{"compound": "Zn3Ge", "space_group": "Pmmn", "system": "on the lattice of Cu3Ge", "method": "BEEF-vdW", "electronic density of states near the Fermi level (within about 0.4 eV) [states/eV per atom]": 0.278}
{"compound": "BaAl2HfO6", "space_group": "P4/mmm", "method": "DFT-r2SCAN", "E_form [eV per atom]": -3.19}
{"compound": "tetragonal BaMg₂LaFe", "space_group": "P4/mmm", "method": "SevenNet-l3i5 (machine-learned potential)", "volume [Å^3/atom]": 30.1}
{"compound": "Sr4MgZnSb4", "space_group": "Cm", "system": "+1.5% biaxial strain in the (001) plane", "method": "mTASK", "calculated VBM–CBM gap [eV]": 1.61}
{"compound": "GaAlPSb", "space_group": "P2/m", "method": "LAK", "remark": "doubtful: it includes the strain energy of another functional's geometry", "E_form [eV per atom]": -0.13}
{"compound": "C14H16Cl2N2O6", "space_group": "P-1", "system": "at 1 GPa", "method": "r²SCAN+D3(BJ)", "longest H bond length in the first coordination shell [Å]": 1.092, "relative volume variation [%]": -6.286}
{"compound": "orthorhombic C₄H₁₆Cl₆N₂Pt", "space_group": "Immm", "system": "P = 4 GPa", "method": "r²SCANh", "calculated VBM–CBM gap [eV]": 3.07}
{"compound": "In3Al2N2Sb3", "space_group": "R3m", "method": "MACE-MPA-0 (machine-learned potential)", "volume [Å^3/atom]": 24.8}
{"compound": "ZrFeRhGa", "space_group": "F-43m", "method": "DFT-r2SCAN", "volume [Å^3/atom]": 14.6}
{"compound": "monoclinic CCl₃F₃Si", "space_group": "C2/m", "system": "P = 6 GPa", "method": "rVV10", "lowest ω_opt(Γ) (< 0 if imaginary) [cm-1]": -29.76}
{"compound": "tetragonal CrIr₂Rh", "space_group": "P4/mmm", "method": "DFT-r2SCAN", "volume [Å^3/atom]": 13.7}
{"compound": "orthorhombic Pt₃CuAl₄", "space_group": "Pmmm", "method": "PET-OMat-S (machine-learned potential)", "B0 [GPa]": 162}
{"compound": "rhombohedral MgGeO₃", "space_group": "R3̄", "system": "R3̄ ordering, 62% unlike pairs", "method": "SevenNet-0 (machine-learned potential)", "volume [Å^3/atom]": 10.3, "lab value": "MgGeO3 (C2/c): volume 10.88 Å³/atom (293 K, diffraction)"}
{"compound": "hexagonal ZrCo₆Ge₄Si₂", "space_group": "P6̄m2", "system": "+3% biaxial strain parallel to (0001)", "method": "DFT-r2SCAN", "volume [Å^3/atom]": 13.1}
{"compound": "Ti4Pd4Cu4Ga2AlIn", "space_group": "I-42m", "method": "DFT (LDA)", "calculated VBM–CBM gap [eV]": 0.00}
{"compound": "trigonal CdSiSe", "space_group": "P3m1", "system": "P = 1 GPa", "method": "DFT-r2SCAN", "electronic density of states near the Fermi level (within about 0.2 eV) [states/eV per atom]": 0.333, "⟨vF⟩ [10⁵ m/s]": 7.983}
{"compound": "orthorhombic Al₂TiN₃", "space_group": "Cmmm", "method": "DFT-r2SCAN", "mass density [g/cc]": 4.537, "mean distance to the closest neighbouring atom [Å]": 2.028, "lattice parameter along the a axis [Å]": 4.104, "lattice constant b [Å]": 12.44, "c-axis lattice parameter [Å]": 4.125, "average Al-site bond length (6 nearest neighbors) [Å]": 2.054}
{"compound": "hexagonal AuGaO₂", "space_group": "P6₃/mmc", "method": "DFT-PBEsol", "lowest ω_opt(Γ) (< 0 if imaginary) [cm-1]": 50.32}
{"compound": "monoclinic WOs₃P₆Sb₂", "space_group": "Cm", "method": "DFT-r2SCAN", "E_form [eV per atom]": 0.01}
{"compound": "trigonal CdHgSSe", "space_group": "P3m1", "system": "-0.8% biaxial strain parallel to (0001)", "method": "DFT-r2SCAN", "remark": "without LO-TO splitting", "highest optical phonon frequency at Γ [cm-1]": 251}
{"compound": "trigonal Pt₄Se₇Te", "space_group": "P3m1", "method": "DFT (LDA)", "remark": "doubtful: it relaxed to a cell whose proportions differ from the given one's by over 8%", "volume [Å^3/atom]": 19.9}
{"compound": "Ga7P3As4", "space_group": "R3m", "method": "MACE-MPA-0 (machine-learned potential)", "volume [Å^3/atom]": 22.4}
{"compound": "rhombohedral LiLa₂FeO₆", "space_group": "R3̄", "system": "(112̄0) plane strained biaxially by -3%, remaining dimensions unchanged", "method": "DFT-r2SCAN", "remark": "not the ground state; doubtful", "conduction-band effective mass [m₀]": 1.34}
{"compound": "tetragonal Sr₄Al₂C", "space_group": "I4₁/amd", "method": "SevenNet-l3i5 (machine-learned potential)", "lowest ω_opt(Γ) (< 0 if imaginary) [cm-1]": 39.25}
{"compound": "monoclinic FeAuSb₄", "space_group": "P2/m", "system": "+3% biaxial strain parallel to (001)", "method": "DFT-r2SCAN", "volume [Å^3/atom]": 24.0}
{"compound": "TaNiAgAl", "space_group": "F-43m", "method": "RPA@r²SCAN", "E_form [eV per atom]": 0.05}
{"compound": "triclinic Na₄Al₄As₃P", "space_group": "P1", "system": "at the lattice parameters of Na₄In₄As₃P", "method": "DFT-r2SCAN", "calculated direct gap Eg,dir [eV]": 0.918}
{"compound": "hexagonal Na₂NbVS₄", "space_group": "P6̄m2", "method": "DFT-r2SCAN", "calculated VBM–CBM gap [eV]": 0.26}
{"compound": "hexagonal CaBi₂SnO₆", "space_group": "P6̄m2", "method": "SevenNet-l3i5 (machine-learned potential)", "B0 [GPa]": 110}
{"compound": "MgMn3Te4", "space_group": "P-43m", "method": "DFT-PBEsol", "remark": "not the ground state", "net magnetic moment μ [μB per atom]": 1.88}
{"compound": "RbFeO6I", "space_group": "P312", "system": "at 10 GPa", "method": "BLYP", "maximum site-projected spin moment [μB]": 1.614}
{"compound": "monoclinic LaCe₂Sn₃Bi₆", "space_group": "C2/m", "system": "uniaxial strain ∥ [010]: +1%", "method": "HISS", "calculated VBM–CBM gap [eV]": 0.00}